Ga2S3 in Pbcn by PBEsol → volume per atom 17 Å^3/atom [lab value: Ga2S3 (Cc): volume = 21.34 Å³/atom (294 K, diffraction)]
AuSn₃N in Pm3̄m, cubic by MACE-MPA-0 (machine-learned potential) → second-order elastic constant C11 85.77 GPa, second-order elastic constant C12 60.84 GPa, second-order elastic constant C44 -2.15 GPa
silver carbonate in P2₁/m, monoclinic, at 10 GPa by CAM-B3LYP → lowest optical-branch frequency at the BZ center (negative for an imaginary mode) 24.97 1/cm
pyrochlore lutetium titanate, -0.5% uniaxial strain along [001] by r2SCAN → mean electronic dielectric constant ε∞ 5.474, orientationally averaged refractive index in the long-wavelength limit 2.340, optical birefringence (extraordinary minus ordinary) -0.006
KLiSO4 in F-43m by PBEsol → G_VRH 6.63 GPa, polycrystalline Young's modulus (Hill) 18.91 GPa, second-order elastic constant C11 43.92 GPa, second-order elastic constant C12 41.77 GPa, second-order elastic constant C44 17.30 GPa
BaSrZrNbO6 in F-43m by LDA (remark: doubtful: it includes the strain energy of another functional's geometry) → formation enthalpy -3.4 eV/atom
ordered W₁.₅Mo₃.₅Ta in Immm, orthorhombic by rev-vdW-DF2 (remark: doubtful: it includes the strain energy of another functional's geometry) → energy relative to the composition-weighted average of WMo₃ and WTa₃ in their Fm3̄m forms -90.49 meV per atom
BaSc2Zn2 in Cmmm by PBEsol → formation enthalpy -0.1 eV/atom